Calculations on HgZnS2 in I-42d with r2SCAN yield a theoretical band gap of 1.0 eV.
Calculations on In₂Ga₂Al₂AsSb₅ in P1, #1 with HSE06 yield a theoretical band gap of 0.9 eV.
With r²SCAN+rVV10, we obtain for the (010) surface of In3Ga2PAs4 in Cm (6.2 Å film) a theoretical band gap of 0.7 eV.
With HSE12s+SOC, we obtain for the (1 0 0) surface plane of MgNiIn in Pnma, #62 (12.8-Å-thick slab) a theoretical band gap of 0.0 eV.
With PBEsol, we obtain for platinum monoboride in Fmmm, #69 a theoretical band gap of 0.0 eV.
With PBEsol, we obtain for the (11-20) surface of CsFeGaF6 in P312 (8.1 Å film) (remark: doubtful: the gap is so narrow that the bands may be crossed or inverted) a theoretical band gap of 0.1 eV.
Calculations on the (112̄0) surface plane of ScIn₃GaN₅ in R3m, #160 (5.2-Å-thick slab) with HSE06 yield a theoretical band gap of 1.5 eV.
With HSE06, we obtain for the (110) surface of Pt2Pd3Cu in P4/mmm (5.8 Å film) a theoretical band gap of 0.0 eV.
Calculations on K₅AuCl₄ in C2/m, #12 with TASK yield a theoretical band gap of 5.4 eV.
Calculations on the (110) surface of Ta2Ir2AlSb in I-42d (4.3 Å film) with PBEsol yield a theoretical band gap of 0.0 eV.
Calculations on an atomically thin sheet of CoSBr in C2/m, #12 (1-layer slab) with vdW-DF3-opt2 yield a theoretical band gap of 0.8 eV.
With HISS+SOC, we obtain for the (100) surface of Al5P2As3 in C2 (17.7 Å film) a theoretical band gap of 1.1 eV.
Calculations on Y₅Sc₄Rh₄ in I4/m, #87 with HISS yield a theoretical band gap of 0.0 eV.
With HSEsol, we obtain for the (0 1 0) surface plane of SnTaNbO₆ in Cm, #8 (5.8-Å-thick slab) a theoretical band gap of 3.9 eV.
Calculations on a (100)-oriented slab of MgSnP (film thickness ~9 Å, plane indexed on the ordered lattice) with r2SCAN yield a theoretical band gap of 0.0 eV.
With HSE06, we obtain for the (001) surface of CaAg4P2 in P42/mnm (4.1 Å film) a theoretical band gap of 1.2 eV.
Calculations on an atomically thin sheet of phosphonium bromide in P4/nmm, #129 (2L) with HSE06+D3 yield a theoretical band gap of 4.7 eV.
With HSE06+D3(BJ), we obtain for an atomically thin sheet of InGaSe₃ in Cmc2₁, #36 (2L) a theoretical band gap of 2.0 eV.
With HSE06, we obtain for Hf3Zn2Pb in P4/mmm a theoretical band gap of 0.0 eV.
With HSE06, we obtain for the (1 0 1) surface plane of Ti₂Ta₂NbRu₅ in P4/mmm, #123 (12.0-Å-thick slab) a theoretical band gap of 0.0 eV.
Calculations on K2Na2CuPdS4 in Cm with HSE06 yield a theoretical band gap of 0.0 eV.
With HSE06, we obtain for the (10-10) surface of Ag5Cu4 in P31m (4.1 Å film) a theoretical band gap of 0.0 eV.
With LDA, we obtain for a (001)-oriented slab of Mg₂YNi (slab thickness of about 12 Å, indexed in the ordered cell, Mg atoms nearest the surface replaced with In) a theoretical band gap of 0.0 eV.
With PBEsol, we obtain for the (001) surface of ZrGe3 in Cmcm (9.6 Å film) a theoretical band gap of 0.0 eV.
With LDA, we obtain for an atomically thin sheet of MoReS₂Se₂ in Pm, #6 (1-layer slab) a theoretical band gap of 0.0 eV.
With PBEsol+DMFT, we obtain for the (110) surface of MnRhNiGa in F-43m (6.2 Å film) a theoretical band gap of 0.0 eV.
With SCAN+rVV10, we obtain for SnPbSeTe in C2, #5 (remark: doubtful: the gap is so narrow that the bands may be crossed or inverted) a theoretical band gap of 0.0 eV.
Calculations on Ca₄PtAu in C2/c, #15 with HSE06 yield a theoretical band gap of 0.0 eV.
With HSE06, we obtain for VGeSb in P4/nmm, #129 a theoretical band gap of 0.0 eV.
Calculations on potassium cyanide in Cc, #9 with HSE06 yield a theoretical band gap of 7.1 eV.
With HISS+SOC, we obtain for an atomically thin sheet of MoSSe in Pnnm, #58 (2L) a theoretical band gap of 2.0 eV. Experiment gives MoSSe (P3m1) an optical gap of 1.78 eV (film, 1 layer, 0 K, photoluminescence of the neutral exciton).
Calculations on AgAlSe₂O₈ in C2/m, #12 with PBEsol (remark: doubtful: two programs disagree under PBEsol) yield a theoretical band gap of 1.3 eV.